Ca2InO6Sb in C2/m, no. 12
functional: HSE
calculated smallest valence-to-conduction band gap at the same k-point: 4.014 eV
expt.: Ca2InO6Sb (P21/c): band gap 4.5 eV (powder, diffuse reflectance)

CdO3Sr2 in P-3m1, no. 164
functional: HSE12
calculated smallest valence-to-conduction band gap at the same k-point: 4.243 eV

Br3Cl2In2Tl3 in Cm, no. 8
functional: RS-DDH
calculated smallest valence-to-conduction band gap at the same k-point: 3.151 eV

Hf2SSe5Zr in Cm, no. 8, biaxial ε∥ = +2%, (001) plane
functional: DD-r2SCANH
calculated smallest valence-to-conduction band gap at the same k-point: 2.216 eV

SiP in P-3m1
functional: HSE06+D3(BJ)
calculated smallest valence-to-conduction band gap at the same k-point: 2.673 eV
expt.: SiP (Cmc21): band gap 1.71 eV

Rb3K3OSe2 in Fmm2
functional: DD-RSH-CAM
calculated smallest valence-to-conduction band gap at the same k-point: 3.174 eV

BeCdO2 in Pmn21
functional: HISS+SOC
calculated smallest valence-to-conduction band gap at the same k-point: 3.836 eV

ordered In0.25Al0.75As in Amm2, no. 38
functional: M11
calculated smallest valence-to-conduction band gap at the same k-point: 5.963 eV